Computed values

Mo₃Al₄ in I4/mmm, #139, constrained to the Fe₃Al₄ lattice by PBEsol+DMFT -> largest long-lived d-shell local moment in the paramagnetic state 0.283 μ_B, maximum equal-time d-shell moment 1.740 μ_B, quasiparticle mass enhancement factor m*/mb 1.130
YNi₄B in P6/mmm, #191 by DFT (r2SCAN) -> V/N 12.2 Å³/atom
Fe₄SnC₂Se in P6̄m2, #187 by WC (remark: doubtful: it includes the strain energy of another functional's geometry) -> formation energy per atom 0.14 eV per atom
Mo3VS8 in P-6m2 by rev-vdW-DF2+SOC -> total magnetic moment per atom 0.06 μB per atom
double perovskite Ba2YSbO6 in Fm-3m by DFT (LDA) -> electron effective mass 0.41 mₑ
TaTi₂O₆ in P3̄1c, #163 by DFT-PBEsol -> electronic DOS in a window of about ±0.4 eV centered on the Fermi energy 0.576 states/eV per atom, spin polarisation near the Fermi level 27.17 %, largest atomic spin magnetic moment 0.303 μ_B, energy difference ΔE with respect to the P3̄1m arrangement having 67% dissimilar-atom pairs 51.70 meV per atom
InGa₂AlP₄ in P4̄2m, #111 by hybrid DFT (HSE06) -> V/N 21.6 Å³/atom
Ag₂NiAu in P4/mmm, #123, at 6 GPa by DFT (LDA) (remark: doubtful: the average over energy may be far from the value at the Fermi level itself, and can even change the other way) -> electronic DOS in a window of about ±0.2 eV centered on the Fermi energy 0.550 states/eV per atom
Cu2RhAl3 in P4/mmm, on the lattice of Ru2RhAl3 by BEEF-vdW -> calculated band-gap energy 0.00 eV
ZnO in I4/m, #87 by DFT (r2SCAN) -> V/N 14.1 Å³/atom; vs measured: ZnO (P63mc): volume 11.90 Å³/atom (298 K, diffraction)
CrNiGe in P6₃/mmc, #194 by PET-OMat-S (machine-learned potential) (remark: not the ground state) -> polycrystalline shear modulus in the Voigt-Reuss-Hill approximation 69.12 GPa, Hill Young's modulus EH 172.5 GPa, elastic modulus C11 306.9 GPa, elastic modulus C12 155.2 GPa, elastic modulus C13 47.96 GPa, elastic modulus C33 106.0 GPa
Sc₅In₄Ge in P4/mmm, #123, +3% equibiaxial strain in (110) by DFT (r2SCAN) -> V/N 22.4 Å³/atom
TiNb2Ru4Al in R3m, R3m order with 25% unlike pairs by SevenNet-l3i5 (machine-learned potential) -> formation energy per atom -0.56 eV per atom
BaLa₂Co in R3̄m, #166 by DFT-PBEsol -> B0 21 GPa
SmGd₂AlN in P4/mmm, #123 by PET-OMat-S (machine-learned potential) -> V/N 23.0 Å³/atom
Mn3N in P6322, -0.8% biaxial strain in the (10-10) plane by PBEsol+DMFT -> largest long-lived d-shell local moment in the paramagnetic state 3.085 μ_B, maximum equal-time d-shell moment 3.385 μ_B
orthorhombic BaTiO₃, shear strain of +1.8% between the [001] and [010] directions by HISS+SOC -> electron effective mass 0.80 mₑ; vs measured: unstrained BaTiO3 (P4mm): electron mass 6.5 m_e
Pb₃ZnS₄ in P4̄3m, #215, constrained to the Pb₃ZnSe₄ lattice by hybrid DFT (HSE06) -> strong optical absorption onset E_onset at 10 μm⁻¹ 2.538 eV, R(589 nm) 22.48 %, refractive index at 589 nm 2.804, optical constant k at λ = 589 nm 0.003, refractive index at 193 nm 0.909, optical constant k at λ = 193 nm 1.678
KBiHf₂O₆ in R3, #146 by hybrid DFT (HSE06) -> calculated min. direct gap 5.064 eV, median energy of optical transitions 8.988 eV
CsAgBr2 in P4/nmm by hybrid DFT (HSE06) -> electron effective mass 0.29 mₑ
YInCu₂O₂Se₂ in P4mm, #99 by WC (remark: doubtful: it includes the strain energy of another functional's geometry) -> formation energy per atom -1.34 eV per atom
ScInSe₂O₈ in P3̄m1, #164 by hybrid DFT (HSE06) (remark: doubtful) -> directional harmonic mean hole mass ⟨1/mh*⟩⁻¹ 3.869 mₑ
BaLaNO in R3m, #160, -1.6% equibiaxial strain in (0001) by hybrid DFT (HSE06) -> V/N 19.3 Å³/atom
GdInS2 in R-3m by PBEsol+U+SOC -> total magnetic moment per atom 1.74 μB per atom